Q: What does HSE give for TaMoInC [P-3m1, trigonal]?
A: The average volume per atom is 15 Å³ per atom.

Task: estimate the GGA-PBEsol result for indium antimonide (at 2 GPa).
Answer: average volume per atom 33 Å³ per atom
When InSb (F-43m) at ambient pressure is measured, the volume is 34.12 Å³/atom (diffraction).

Q: What does optB88-vdW give for Ba2Sr3LaCa6 [I4mm, tetragonal]?
A: The average volume per atom is 44 Å³ per atom.

Q: What does MACE-MPA-0 (machine-learned potential) give for Au2Zn4GeSi [P-6m2]?
A: The average volume per atom is 17 Å³ per atom.